Computed values

compound  space group  system  functional  mean atomic volume [A^3/atom]  experiment
orthorhombic CsCuO  Cmcm  -  DFT (r2SCAN)  26  volume = 25.60 Å³/atom (diffraction)
orthorhombic divanadium pentoxide (V2O5)  Pmmn  -  hybrid DFT (HSE06)  14  volume = 12.80 Å³/atom (292 K, diffraction)
Ba2WO5  P1  -  hybrid DFT (HSE06)  20  -
rhombohedral Ra3Y4O9  R32  -  r2SCAN+rVV10  17  -
monoclinic Zn3SeS2  Cc  -  DFT (r2SCAN)  21  -
tetragonal AZTS (Ag2ZnSnS4)  I-42m  -  r2SCAN+rVV10  23  -
orthorhombic lanthanum monosilicide (LaSi)  Cmcm  -  DFT (r2SCAN)  26  LaSi (Pnma): volume = 25.16 Å³/atom (diffraction)
AuCu3-type YIn3  -  treated as non-magnetic  DFT (r2SCAN)  25  YIn3 (Pm-3m): volume = 24.33 Å³/atom (diffraction)
Sc4TiNi5  P4/mmm  -  DFT (r2SCAN)  15  -
cubic Cu6CrO8  Fm-3m  -  DFT (r2SCAN)  12  -
rhombohedral dimolybdenum trioxide (Mo2O3)  R-3c  -  DFT (r2SCAN)  10  -
hexagonal LaTh2Si6  P6/mmm  -  DFT (r2SCAN)  21  -
BeAl2SiN4  I-42m  -  DFT (r2SCAN)  9  -
α-As2Te3  C2/m  -  r2SCAN+rVV10  29  volume = 28.45 Å³/atom (diffraction)
orthorhombic Sb4Se3S3  Pmc2_1  -  r2SCAN+rVV10  27  -
rhombohedral NaCaBr3  R-3  -  DFT (r2SCAN)  31  -
Cr3Si-type Mo3Sn  -  -  DFT (r2SCAN)  17  -
trigonal NaFeAlH6  P312  -  DFT (r2SCAN)  9  -
CsKTe3  Cmc21  -  hybrid DFT (HSE06)  44  -
Hf6NiBi2  P-62m  -  DFT (r2SCAN)  21  -
Cd2ZnS3  Imm2  -  DFT (r2SCAN)  23  -
Gd2Co2Cu  Immm  -  DFT (r2SCAN)  18  -
monoclinic Nb2Se2S  P2_1/m  -  DFT (r2SCAN)  20  -
CaTiF6  Fm-3m  -  DFT (r2SCAN)  17  CaTiF6 (R-3m): volume = 16.99 Å³/atom (diffraction)